Simulation summary

We ran GGA-PBEsol on HfZr$_{4}$VN$_{6}$ in Pm and found that its avg. NN distance at the V site (6 neighbors) is 2.181 Å.

We ran HSE06@PBE on a sheet of ReMoS4 and found that its electron affinity is 4.1 eV.

We ran PBE+D3(BJ) on tetragonal bismuth oxychloride (at 8 GPa) (remark: without LO-TO splitting) and found that its highest-frequency Γ mode without LO–TO splitting is 489 1/cm.

When ε-tantalum nitride in P-62m is calculated with rSCAN, the N(E) within ~0.2 eV of E$_{F}$ is 0.084 states/eV per atom.

We ran SevenNet-0 (machine-learned potential) on TiCu in C2/m and found that its E$_{form}$ is -0.1 eV atom⁻¹. In the lab, TiCu (P4/nmm) shows a formation enthalpy of -22.25 kJ/mol (calorimetry).

We ran GGA-PBEsol on ordered In$_{0.25}$Sc$_{0.5}$Al$_{0.25}$N in P3m1 (remark: doubtful: it includes the strain energy of another functional's geometry) and found that its E$_{form}$ is -1.2 eV atom⁻¹.

We ran MACE-MPA-0 (machine-learned potential) on PbCl2 in Fm-3m (+1.5% uniaxial strain along [110]) and found that its energy relative to the unstrained structure is 0.465 meV/atom and its uniaxial stress σ (positive in tension) is 0.340 GPa.

We ran GGA-PBEsol on CsSbP2O8 in P-3 (-1.6% uniaxial strain along [0001]) and found that its lowest Γ-point phonon frequency excluding acoustic modes (imaginary reported as negative) is 56.97 1/cm, its average high-frequency dielectric constant is 2.851, its directionally averaged long-wavelength refractive index is 1.689 and its Δn (n$_{e}$ − n$_{o}$) is 0.004.

We ran PET-OMat-S (machine-learned potential) on CoNi$_{4}$Pd$_{5}$ in P-6m2 and found that its volume per atom is 13 Å^3/atom.

We ran GGA-PBEsol on Ru5GeSi4 in R-3m (+1.2% shear strain between [1-100] and [11-20]) and found that its N(E) within ~0.2 eV of E$_{F}$ is 0.145 states/eV per atom, its energy relative to the unstrained structure is 0.631 meV/atom and its shear stress is 1.345 GPa.

When Cs$_{2}$YAsSe in P-6m2 (+1.6% uniaxial strain along [11-20]) is calculated with GGA-PBE, the energy relative to the unstrained structure is 0.096 meV/atom and the uniaxial stress σ (positive in tension) is 0.069 GPa.

When SnIn in P4/mmm is calculated with GGA-PBEsol, the volume per atom is 26 Å^3/atom.

When ScInGa$_{2}$S$_{6}$ in R3 is calculated with SevenNet-0 (machine-learned potential), the volume per atom is 20 Å^3/atom.

We ran EAM (force field) on L10 NiFe in P4/mmm (at 1.5 GPa) and found that its lowest Γ-point phonon frequency excluding acoustic modes (imaginary reported as negative) is 382.3 1/cm.

When Cd$_{3}$SeTe$_{2}$ in Imm2 (-0.75% biaxial strain in the (010) plane) is calculated with PET-MAD-S 1.6 (machine-learned potential), the volume per atom is 33 Å^3/atom.

We ran revPBE on MoCoSi in F-43m (-3% biaxial strain in the (001) plane) and found that its N(E) within ~0.2 eV of E$_{F}$ is 1.226 states/eV per atom, its average v$_{F}$ is 1.956 10⁵ m/s, its DOS spin polarization near E$_{F}$ is 43.22 % and its maximum atom-resolved spin moment is 0.307 μB.